First-principles data

Compound & Space group & System & experimental value & Functional & Result \\
\hline
Ba1 Cu1 Ga3 & I4mm & - & - & r2SCAN+rVV10 & crystallographic density D$_x$ 6.51 g cm⁻³; energy above the convex hull of competing phases 49 meV atom⁻¹; atomisation energy per atom 3.49 eV per atom; Fermi-level density of states 0.40 per eV per atom \\
AuI & I41/amd & - & AuI (P42/ncm): formation enthalpy 0 eV/atom (powder, 298.15 K, evaluated thermochemical table) & r2SCAN+D4 & formation energy per atom -0.01 eV per atom \\
NaAg2Ca3O6 & Cm & - & - & the learned potential PET-MAD, at its own relaxed structure and not DFT's & volume V after geometry optimisation with a machine-learned force field 13.52 A^3/atom; formation energy ΔE$_f$ with structures relaxed and evaluated by a machine-learned interatomic potential -1.880 eV per atom; MLIP energy above competing phases (MLIP-relaxed structures) 49 meV atom⁻¹ \\
Ge1 Na2 S3 & Cmc2$_1$ & - & - & DFT (PBEsol) & mean atomic volume 24.8 A^3/atom \\
Ag1 O1 Sc1 & P4/nmm & - & - & DFT (r2SCAN) & magnetic moment per atom 0.00 μB/atom \\
Th2O3Se & P4/nmm & temperature: 300 & - & Boltzmann equation in PBEsol & average phonon thermal conductivity at 300 K from Boltzmann transport with the PBEsol functional 8.44 W/m·K \\
Ni3Ti-type HfPt$_3$ & - & - & - & DFT (r2SCAN) & magnetic moment per atom 0.00 μB/atom \\
Br1 Cd2 P2 Sb1 & C2/c & - & - & r2SCAN+rVV10 & maximum Brillouin figure of merit n⁷p²/(ρv) 1363 10⁻⁹ m² s/kg; pressure coefficient of the mean refractive index 18.92 10⁻³ per GPa; max. stress optical coefficient (SOC) 38.78 per TPa; maximum acousto-optic figure of merit M$_2$ for longitudinal waves 34.69 10⁻¹⁵ s³/kg \\
Cs2 Ni1 Sb2 & Cmmm & - & - & hybrid DFT (HSE06) & calculated E$_g$ 0.00 eV \\
Cs4 F3 Pb1 Sb1 & P3m1 & - & - & rev-vdW-DF2 & formation energy per atom -1.95 eV per atom \\
RhIrO4 & Cmmm & - & - & DFT (r2SCAN) & width of the photon-energy range with indefinite permittivity 0.00 eV; CIELAB chroma C*$_{ab}$ 13; L* 54; redness (a*) 8; CIELAB b* -10; lowest principal plasma energy 2.98 eV \\
BaIn2Pb2 & C2/m & - & - & DFT (r2SCAN) & width of the photon-energy range with indefinite permittivity 0.00 eV; CIELAB chroma C*$_{ab}$ 2; L* 83; redness (a*) 0.00; CIELAB b* -2; lowest principal plasma energy 3.06 eV \\
Ti3Nb3HgIn & P4mm & - & - & derived from ABINIT (r2SCAN) and from Eliashberg theory (on PBEsol's linear response) & thermodynamic critical magnetic field at 0 K 5 mT \\
MgIr2Ge & Fm-3m & - & - & DFT (r2SCAN) & crystallographic density D$_x$ 14.17 g cm⁻³; energy above the convex hull of competing phases 79 meV atom⁻¹; atomisation energy per atom 5.31 eV per atom; Fermi-level density of states 0.26 per eV per atom \\
F1 O2 Ti3 & P4/mmm & - & - & DFT (r2SCAN) & crystallographic density D$_x$ 4.60 g cm⁻³; Fermi-level density of states 0.318 per eV per atom \\
Cd2 O4 S2 & I$\bar{4}$2d & - & - & DFT (r2SCAN) & electron effective mass 0.39 mₑ \\